Within r2SCAN+U, PuSbO5 [C2/c] is found to have a calculated least direct gap of 1.90 eV and a calculated band gap with spin-orbit coupling of 1.61 eV.

Within r2SCAN+rVV10, HfRb2Br2Cl4 [I4/mmm] is found to have a calculated least direct gap of 3.96 eV and a calculated band gap with spin-orbit coupling of 3.77 eV.

Within hybrid DFT (HSE06), C2H8NBr [P21/m] is found to have a calculated least direct gap of 6.27 eV and a calculated band gap with spin-orbit coupling of 6.19 eV.

rubidium hexafluoronickelate(IV) [Fm-3m] was studied in GW (G₀W₀@r2SCAN), where its calculated least direct gap equals 6.04 eV, its quasiparticle weight at valence top equals 0.73, its quasiparticle weight at conduction bottom equals 0.75, its calculated band gap with spin-orbit coupling equals 6.00 eV and its calculated least direct gap with spin-orbit coupling equals 6.00 eV.

C24H30Fe4O14 [P-1] was studied in r2SCAN+rVV10, where its calculated least direct gap equals 0.81 eV.

NpS2I2 [C2/m] was studied in hybrid DFT (HSE06), where its calculated least direct gap equals 2.04 eV.

IrGaO4 [P2_1/c] was studied in hybrid DFT (HSE06), where its calculated least direct gap equals 1.25 eV.

Within r2SCAN+U, PuO2Cl2 [Pnma] is found to have a calculated least direct gap of 1.63 eV and a calculated band gap with spin-orbit coupling of 1.56 eV.

Within hybrid DFT (HSE06), AgV2F12 [P-1] is found to have a calculated least direct gap of 3.16 eV.

Hg2TlCs3Br8 [P-3m1] was studied in hybrid DFT (HSE06), where its calculated least direct gap equals 3.05 eV, its calculated band gap with spin-orbit coupling equals 2.42 eV and its calculated least direct gap with spin-orbit coupling equals 2.98 eV.

PaHo2Rb2Se6 [C2/m] was studied in r2SCAN+rVV10 (remark: 4f levels left out), where its calculated least direct gap equals 0.82 eV.

Within hybrid DFT (HSE06), C12H14Cl2N2 [Pnnm] is found to have a calculated least direct gap of 2.92 eV and a calculated band gap with spin-orbit coupling of 2.90 eV.

Within hybrid DFT (HSE06), PdEu2SrO5 [P4/mbm] is found to have a calculated least direct gap of 2.34 eV.

CeScCl5 [P21/m] was studied in hybrid DFT (HSE06), where its calculated least direct gap equals 1.02 eV.

Within hybrid DFT (HSE06), C18H14Te [C2/c] is found to have a calculated least direct gap of 3.27 eV, a calculated band gap with spin-orbit coupling of 3.28 eV and a calculated least direct gap with spin-orbit coupling of 3.29 eV.

C7H6N4NiS2 [P2_1/c] was studied in hybrid DFT (HSE06), where its calculated least direct gap equals 3.31 eV.

Within hybrid DFT (HSE06), CuSnS2O8 [P-1] is found to have a calculated least direct gap of 3.96 eV and a calculated band gap with spin-orbit coupling of 3.88 eV.

Within hybrid DFT (HSE06), Al2Ag2GeS6 [C2/m] is found to have a calculated least direct gap of 2.35 eV and a calculated band gap with spin-orbit coupling of 2.11 eV.

Within hybrid DFT (HSE06), FeHC5O4 [C2/m] is found to have a calculated least direct gap of 1.53 eV.

Within r2SCAN+rVV10, indium sulfide [Pbam] is found to have a calculated least direct gap of 1.64 eV. As measured, In2S3 (β, I41/amd) has a smallest direct gap of 2.03 eV (300 K, optical).

Within hybrid DFT (HSE06), Eu2TeI2 [P-3m1] is found to have a calculated least direct gap of 2.15 eV.

Within DFT (r2SCAN), Zn2MgCaO4 [I-42m] is found to have a calculated least direct gap of 2.51 eV.

Ac2FeRhO6 [P21/c] was studied in hybrid DFT (HSE06), where its calculated least direct gap equals 2.88 eV and its calculated band gap with spin-orbit coupling equals 2.75 eV.

Within hybrid DFT (HSE06), Hg3RbCl7 [C2/m] is found to have a calculated least direct gap of 3.57 eV, a calculated band gap with spin-orbit coupling of 3.45 eV and a calculated least direct gap with spin-orbit coupling of 3.56 eV.

Within hybrid DFT (HSE06), Fe2Sr2O5 [Pbcm] is found to have a calculated least direct gap of 3.29 eV. Experimentally, Fe2Sr2O5 (Ima2) has a band gap of 2.0 eV (film, optical transmission edge).

Within hybrid DFT (HSE06), C9H13NO3 [P-1] is found to have a calculated least direct gap of 6.03 eV and a calculated band gap with spin-orbit coupling of 5.97 eV.

Within DFT (r2SCAN), Li2BaSe2 [I4/mmm] is found to have a calculated least direct gap of 2.12 eV.

Within DFT (r2SCAN), ordered Na1.5Li0.5PbO3 [C2/m] is found to have a calculated least direct gap of 1.99 eV and a calculated band gap with spin-orbit coupling of 1.90 eV.

Sr2CoPdO6 [P-1] was studied in hybrid DFT (HSE06), where its calculated least direct gap equals 0.86 eV.

Within hybrid DFT (HSE06), NaH2PO4·H2O [Pna21] is found to have a calculated least direct gap of 7.15 eV and a calculated band gap with spin-orbit coupling of 7.15 eV.

Within hybrid DFT (HSE06), MnAc6Si2S14 [P3] is found to have a calculated least direct gap of 2.76 eV and a calculated band gap with spin-orbit coupling of 2.72 eV.

Within hybrid DFT (HSE06), NaNiRhCl6 [P-31c] is found to have a calculated least direct gap of 3.51 eV.